Simulation summary

We ran mBEEF on SrCaNi2Ag2Si4 (space group No. 21) and found that its volume is 18 Å³/atom.

When CaZrN2 (space group R-3m) (+1% biaxial strain in the (0001) plane, other dimensions held) is calculated with HSEsol, the computed smallest direct gap is 2.109 eV.

When GaAl2PN2 (space group P3m1) is calculated with r²SCAN, the density is 3.776 g/cm³, the mean distance to the nearest neighbour is 1.991 Å, the lattice constant a is 3.326 Å, the lattice constant c is 8.387 Å and the mean distance from the N site to its 4 nearest neighbours is 1.979 Å.

We ran HSE on Nb3V (space group No. 63) and found that its density of states within about 0.2 eV of the Fermi level is 1.227 states/eV per atom.

We ran rVV10 on InGaO3 (space group No. 36) (uniaxial [100] strain of +1.5%, laterally clamped) and found that its lowest optical phonon at the zone centre (negative if imaginary) is 69.88 cm⁻¹.

We ran BEEF-vdW on HRhS2 (space group Pmn21) and found that its hole mass (harmonic mean over directions) is 1.106 m_e.

When Mg4GeSe5 (space group I4/m) (+1.5% biaxial strain in the (001) plane, other dimensions held) is calculated with MACE-MPA-0 (machine-learned potential), the energy relative to the unstrained cell is 4.468 meV/atom and the mean in-plane stress, positive in tension is 2.134 GPa.

When FeGe2 (iron digermanide) (space group No. 140) is calculated with PBEsol+SOC, the net magnetic moment is 0.4 μB/atom.

We ran r²SCAN on SnSi5 (space group P3m1) (on the lattice of GeSi5) and found that its density of states within about 0.2 eV of the Fermi level is 0.060 states/eV per atom.

When Ruddlesden-Popper Sr2MnO4 is calculated with r2SCAN-L (remark: not the ground state), the net magnetic moment is 0.4 μB/atom.

When Na2GeTeO6 (space group No. 148) is calculated with TPSS (remark: doubtful: it includes the strain energy of another functional's geometry), the formation energy is -1.4 eV/atom.

We ran HSE06+D3 on HfZr3I8 (space group No. 160) (remark: without LO-TO splitting) and found that its highest zone-center phonon frequency is 236 cm-1.

We ran rVV10 on SiS (silicon(II) sulfide) (space group No. 36) and found that its lattice constant a is 3.356 Å, its lattice constant b is 13.45 Å, its lattice constant c is 3.975 Å, its density is 2.227 g/cm³, its mean distance to the nearest neighbour is 2.180 Å and its shortest distance from S to its first shell of neighbours is 2.180 Å. Experimentally, SiS (phase not stated) has a density of 1.853 g/cm³ (288 K).

We ran PET-OMat-S (machine-learned potential) on Zn3InAlSe5S (space group No. 146) and found that its bulk modulus is 39 GPa.

When TaNb2Au6Ga3 (space group No. 65) is calculated with r2SCAN+SOC, the formation energy is -0.1 eV/atom.

When TaCr2 (space group No. 227) ((111) biaxial strain, ε = +1.5%) is calculated with GGA-PBEsol, the volume is 14 Å³/atom. When unstrained TaCr2 (P63/mmc) is measured, the volume is 14.11 Å³/atom (diffraction).

We ran LDA on MoInO4 (space group No. 65) and found that its net magnetic moment is 0.2 μB/atom.

We ran GGA-PBEsol on Be2Cd2STe3 (space group P-4m2) and found that its elastic constant C13 is 44.59 GPa, its elastic constant C33 is 81.60 GPa, its elastic constant C44 is 22.83 GPa, its Poisson's ratio (Hill average) is 0.330, its longitudinal speed of sound in a polycrystal is 3.914 km/s and its transverse speed of sound in a polycrystal is 1.973 km/s.

We ran r²SCAN on Mg3WAs3 (space group Cmcm) (remark: without LO-TO splitting) and found that its highest zone-center phonon frequency is 311 cm-1.

We ran GGA-PBEsol on Pb3SSe2 (space group No. 15) and found that its computed smallest direct gap is 0.178 eV.

When Sc3Zn2Ge (space group P-3m1) is calculated with HSE, the formation energy is -0.5 eV/atom.

When Ga7NAs6 (space group No. 146) is calculated with GGA-PBEsol (remark: without LO-TO splitting), the highest zone-center phonon frequency is 508 cm-1.

We ran GGA-PBEsol on Sc2SbTe (space group No. 166) and found that its elastic Debye temperature is 295.5 K.

We ran GGA-PBEsol on Cu3Sc3SeS5 (space group No. 157) and found that its density is 3.793 g/cm³, its mean distance to the nearest neighbour is 2.343 Å, its lattice constant a is 6.892 Å, its lattice constant c is 6.011 Å and its mean distance from the Sc site to its 4 nearest neighbours is 2.458 Å.

We ran r²SCAN on Hf2Si (dihafnium silicide) (space group No. 140) (+2.4% equibiaxial strain in (001), other strain components zero) and found that its lowest optical phonon at the zone centre (negative if imaginary) is 102.7 cm⁻¹.

We ran GGA-PBEsol on Ti2Nb2C3N (space group Cmmm) and found that its volume is 10 Å³/atom.

When Ta3Ti3CN2 (space group No. 156) is calculated with HSE, the volume is 13 Å³/atom.

When Hg2MgSTe2 (space group No. 8) is calculated with PET-MAD-S 1.6 (machine-learned potential), the lowest optical phonon at the zone centre (negative if imaginary) is 20.44 cm⁻¹, the mean lattice thermal conductivity at 300 K is 0.770 W/(m K) and the mean lattice thermal conductivity at 300 K with a single isotope of each element is 0.774 W/(m K).

When HgCdSe2 (space group No. 26) is calculated with PET-OMat-S (machine-learned potential), the formation energy is -0.4 eV/atom.

When Cs2Cu2Cl2IBr (space group No. 38) (uniaxial strain ∥ [001]: +3%) is calculated with optPBE-vdW, the energy relative to the unstrained cell is 1.232 meV/atom and the uniaxial stress, positive in tension is 0.438 GPa.

We ran GGA-PBEsol on Zr2AgGa (space group Pmm2) and found that its volume is 19 Å³/atom.

When HfO2 (space group Pca21) (-1% biaxial strain in the (100) plane) is calculated with PET-OMAD-S (machine-learned potential), the energy relative to the unstrained cell is 2.774 meV/atom and the mean in-plane stress, positive in tension is -4.044 GPa.